Computed values

| Formula | Space group | System | Method | Remark | Result | experiment |
|---|---|---|---|---|---|---|
| HfVN2 | P-6m2 | (11-20) surface, 4.5 Å film | DFT-PBE | - | DOS within ~0.2 eV of EF 0.825 states/eV per atom | - |
| Mg2Cs2Br3I3 | P-6m2, #187 | Ag replacing Mg (Ag_Mg), 1 in every 6 substituted | DFT-r2SCAN | doubtful: it includes the strain energy of another functional's geometry | substitutional energy 3.94 eV | - |
| rocksalt SrS | - | - | DFT (LDA) | - | a 5.910 Å; density ρ 3.852 g cm⁻³; mean NN distance 2.955 Å; shortest interatomic distance d_min 2.955 Å | a = 6.02 Å, density 3.7 g/cm³ (cubic, 288 K) |
| PdCoGe2 | Pmn21, #31 | (100) facet, thickness t = 8.5 Å | DFT-PBE | - | DOS within ~0.2 eV of EF 0.620 states/eV per atom | - |
| VMnO4 | Cmmm, #65 | Ti replacing vanadium (Ti_V), x_Ti = 25% | PBE+U | doubtful | DOS within ~0.4 eV of EF 0.129 states/eV per atom; degree of spin polarisation around EF 99.95 % | - |
| Fe2KAs2 | I4/mmm, #139 | Pt replacing Fe (Pt_Fe), 1 in every 10 substituted | DFT-PBEsol | - | substitutional energy -0.67 eV | - |
| MoN | P63/mmc, #194 | W replacing Mo (W_Mo) (site 1 of 2), x_W = 25% | revPBE | - | DOS within ~0.4 eV of EF 0.386 states/eV per atom | - |
| Ti3S5Se | P3m1, #156 | As replacing S (As_S) (site 2 of 5), 1 in every 20 substituted | PBE+D3(BJ) | - | DOS within ~0.4 eV of EF 0.290 states/eV per atom | - |